MgBeGe₂As₂P₂ (C2) by GGA-PBEsol → ρ_calc 3.910 g/cm^3, average nearest-neighbor distance ⟨d_NN⟩ 2.292 Å, lattice parameter along the a axis 7.732 Å, lattice constant b 10.94 Å, length of lattice vector c 5.467 Å, interaxial angle β in the conventional cell 134.2 °
Ti₂Mo₂S₅Se₃ (P3m1) by rVV10 → average volume per atom 20.2 Å3/atom
HfCu4Ga (F-43m) by HISS+SOC → calculated band gap E_g 0.00 eV
CdTe₅ (P2/m) by MS1 → density of electronic states g(E) within roughly 0.4 eV on either side of the Fermi level 0.438 states/eV per atom
Ti₂Au (I4/mmm) by r²SCAN → density of electronic states g(E) within roughly 0.2 eV on either side of the Fermi level 0.429 states/eV per atom, average Fermi velocity 4.257 10⁵ m/s, Drude plasma energy ħω_p averaged over directions 3.787 eV, basal-plane Drude plasma energy ħω_p 3.823 eV, free-carrier plasma energy in the c direction 3.713 eV, bulk resistivity × MFP, directional mean 17.96 10⁻¹⁶ Ω m²
Ag₃Pt (I4/mmm) by HSE06 → lowest zone-center optical phonon frequency (negative if imaginary) 107.5 cm⁻¹
HfTaV₂C₄ (Cmmm) by GGA-PBEsol → incompressibility 297 GPa
Cd4ZnS2Te3 (R3m) by Stillinger-Weber (force field) → polycrystalline shear modulus in the Voigt-Reuss-Hill approximation 24.48 GPa, E_VRH 62.99 GPa, elastic tensor component C11 81.23 GPa, elastic tensor component C12 31.93 GPa, elastic tensor component C13 31.36 GPa, elastic tensor component C33 91.37 GPa
W₃HfSe₄Te₄ (Pmm2) by r²SCAN+rVV10 → lowest zone-center optical phonon frequency (negative if imaginary) 19.71 cm⁻¹
delafossite PdCoO2 (R-3m), -1.2% biaxial strain in the (0001) plane by vdW-DF2 → average volume per atom 11.2 Å3/atom
AgCu₂Al (Pmm2) by PET-OMat-S (machine-learned potential) → polycrystalline shear modulus in the Voigt-Reuss-Hill approximation 30.16 GPa, E_VRH 83.13 GPa, Poisson's ratio (Hill) 0.378, longitudinal sound speed in the polycrystalline material 4.452 km s⁻¹, v_t (polycrystal) 1.972 km s⁻¹, θ_D from the mean sound velocity 274.8 K
MoSe₂ (P-6m2) by rVV10 (remark: without LO-TO splitting) → highest-frequency Γ mode without LO–TO splitting 328 cm⁻¹ [measured: MoSe2 (2H, P63/mmc): highest zone-centre phonon 353 cm⁻¹ (few layers, film, 2 layers, 300 K, confocal Raman)]